{"compound": "Cu2HgGeSe2Te2", "space_group": "Fmm2, #42", "system": "biaxial ε∥ = +0.8%, (010) plane", "method": "PBEsol", "density of states within about 0.2 eV of the Fermi energy [states/eV per atom]": 0.110, "E(ε) − E(0) [meV/atom]": 1.033, "mean in-plane normal stress in the tension-positive convention [GPa]": 0.790}
{"compound": "VPb2I6", "space_group": "C2/m", "method": "rVV10", "softest optical mode frequency at q = 0 (negative if unstable) [cm^-1]": 11.97}
{"compound": "CaGaAlS4", "space_group": "P4/nbm, #125", "method": "r2SCAN", "me* [m_0]": 0.39}
{"compound": "Mg6TiNb2Pb3", "space_group": "C2/m, #12", "method": "LDA", "density of states within about 0.4 eV of the Fermi energy [states/eV per atom]": 0.735}
{"compound": "TiZrSn2Bi2", "space_group": "P4mm", "method": "HSE06", "enthalpy of formation [eV per atom]": -0.28}
{"compound": "In2SnGeSe4", "space_group": "P2/m", "method": "HSE06", "enthalpy of formation [eV per atom]": -0.33}
{"compound": "MgZn2S2Se", "space_group": "I-4m2, #119", "system": "shear strain of +2.25% between the [110] and [001] directions", "method": "LDA", "calculated lowest direct bandgap [eV]": 2.074}
{"compound": "CaZrGa", "space_group": "P4/nmm", "method": "PBEsol", "ρλ perpendicular to the c-axis [10⁻¹⁶ Ω m²]": 13.17, "ρλ figure of merit for c-axis transport [10⁻¹⁶ Ω m²]": 76.52, "VRH Poisson's ratio": 0.298, "longitudinal wave speed cL in a polycrystal [km s⁻¹]": 4.292, "S-wave velocity of the polycrystalline material [km s⁻¹]": 2.302, "ΘD (elastic) [K]": 262.7}
{"compound": "SrCuO2", "space_group": "Cmcm", "system": "-3% biaxial strain in the (010) plane", "method": "r2SCAN", "longest O–X distance (X = first-shell neighbor) [Å]": 1.928, "(010) out-of-plane strain [%]": 2.069}
{"compound": "V8MoWAl2", "space_group": "I4/mmm, #139", "method": "PET-OMat-S (machine-learned potential)", "enthalpy of formation [eV per atom]": -0.11}
{"compound": "B4P2AsSb", "space_group": "P3m1", "method": "GFN1-xTB (tight binding)", "polycrystalline shear modulus in the Voigt-Reuss-Hill approximation [GPa]": 117.0, "E_Hill [GPa]": 278.2, "second-order elastic constant C11 [GPa]": 323.5, "second-order elastic constant C12 [GPa]": 70.67, "second-order elastic constant C13 [GPa]": 44.78, "second-order elastic constant C33 [GPa]": 375.6}
{"compound": "alpha-SnS", "space_group": "Pnma", "system": "-1% biaxial strain in the (100) plane", "method": "PET-OMAD-S (machine-learned potential)", "remark": "doubtful: it relaxed to a cell whose proportions differ from the given one's by over 8%", "volume [A^3/atom]": 23.0, "observed": "unstrained SnS (Pnma): volume = 24.19 Å³/atom (diffraction)"}
{"compound": "Nb2CoNi3Si4", "space_group": "C222, #21", "method": "r2SCAN", "volume [A^3/atom]": 12.8}
{"compound": "Ta3NbNi4Ga4", "space_group": "P-43m, #215", "method": "PBEsol", "remark": "doubtful: the gap is so narrow that the bands may be inverted", "hole effective mass mh* harmonically averaged over directions [m_0]": 0.189}
{"compound": "Cs2PbCl2Br2", "space_group": "I4/mmm, #139", "method": "r2SCAN", "softest optical mode frequency at q = 0 (negative if unstable) [cm^-1]": 28.89, "average electronic part of the relative permittivity": 3.106, "static refractive index n(0) averaged over directions": 1.762}
{"compound": "TlTeO3F", "space_group": "P2_1/m, #11", "method": "r2SCAN", "average electronic part of the relative permittivity": 3.981, "static refractive index n(0) averaged over directions": 1.995}
{"compound": "half-Heusler lithium zinc arsenide", "space_group": "F-43m, #216", "method": "PBEsol on HSE06 bands+SOC", "directionally averaged electron mobility at 300 K [cm²/(V s)]": 802.5, "electron mobility μe in the loading direction at T = 300 K [cm²/(V s)]": 802.5, "average μe perpendicular to the stress direction at T = 300 K [cm²/(V s)]": 802.5, "hole mobility μh at 300 K (averaged over directions) [cm²/(V s)]": 204.7, "μh along the stress axis at 300 K [cm²/(V s)]": 204.7, "mean hole mobility transverse to the applied stress at 300 K [cm²/(V s)]": 204.7, "observed": "electron mobility = 4.8 cm²/(V s), hole mobility = 30 cm²/(V s) (1e+17 carriers per cm³, 295 K, Hall mobility, Hall effect)"}
{"compound": "NiAs-type ScTe", "space_group": "P63/mmc", "system": "+1% biaxial strain in the (11-20) plane", "method": "PBEsol", "density of states within about 0.2 eV of the Fermi energy [states/eV per atom]": 0.821, "average band velocity magnitude at EF [10⁵ m/s]": 3.089, "E(ε) − E(0) [meV/atom]": 1.992, "mean in-plane normal stress in the tension-positive convention [GPa]": 1.207}
{"compound": "CoNi2IrAl4", "space_group": "Pmmm, #47", "method": "r²SCAN+rVV10", "volume [A^3/atom]": 12.0}
{"compound": "Au2CdI4", "space_group": "I-42m, #121", "system": "at the lattice parameters of Ag2CdI4", "method": "PET-OMat-S (machine-learned potential)", "remark": "without LO-TO splitting", "ω_max(Γ) [cm^-1]": 126}
{"compound": "La2ZnSi", "space_group": "Fm-3m, #225", "method": "r2SCAN", "enthalpy of formation [eV per atom]": -0.49}
{"compound": "BaAlIn2Ge", "space_group": "Imm2, #44", "method": "HSE06", "calculated band gap [eV]": 0.00}
{"compound": "Swarts reagent", "space_group": "Ama2, #40", "system": "external pressure of 2 GPa", "method": "evGW0@r²SCAN", "remark": "doubtful: the step to a band edge, which was taken from another method's bands, may not hold here", "calculated band gap [eV]": 7.26, "observed": "SbF3 (Ama2) at ambient pressure: optical gap = 4.3 eV (UV-vis-NIR absorption edge)"}
{"compound": "2H-molybdenum(IV) telluride", "space_group": "P6_3/mmc, #194", "system": "+2% [0001] uniaxial strain", "method": "HSE06", "calculated band gap [eV]": 1.27, "observed": "unstrained MoTe2 (2H hexagonal, P63/mmc): band gap = 0.83 eV"}
{"compound": "CoPtNi2GeSi", "space_group": "P4mm, #99", "method": "LDA", "volume [A^3/atom]": 12.0}
{"compound": "Rb2NaInF6", "space_group": "I4/m, #87", "method": "SevenNet-l3i5 (machine-learned potential)", "enthalpy of formation [eV per atom]": -2.80}
{"compound": "Ru4PtNi", "space_group": "Cmmm", "method": "r2SCAN", "density of states within about 0.2 eV of the Fermi energy [states/eV per atom]": 0.955, "polycrystalline shear modulus in the Voigt-Reuss-Hill approximation [GPa]": 160.3, "E_Hill [GPa]": 406.1, "VRH Poisson's ratio": 0.266, "longitudinal wave speed cL in a polycrystal [km s⁻¹]": 6.090, "S-wave velocity of the polycrystalline material [km s⁻¹]": 3.438}
{"compound": "KNaSnF6", "space_group": "P312, #149", "method": "HSE06", "bulk elastic modulus [GPa]": 22}
{"compound": "ZrPt2S5Se", "space_group": "Cm", "method": "r²SCAN+rVV10", "enthalpy of formation [eV per atom]": -0.87}
{"compound": "Zr2NiSb", "space_group": "Amm2, #38", "method": "LDA", "enthalpy of formation [eV per atom]": -0.59}
{"compound": "HfTaO4", "space_group": "I4_1md, #109", "system": "at the lattice parameters of HfVO4", "method": "r2SCAN", "density of states within about 0.4 eV of the Fermi energy [states/eV per atom]": 0.438}
{"compound": "Sr3Cu2AgAs3", "space_group": "R32, #155", "method": "PET-OMat-S (machine-learned potential)", "S-wave velocity of the polycrystalline material [km s⁻¹]": 2.385, "ΘD (elastic) [K]": 273.7}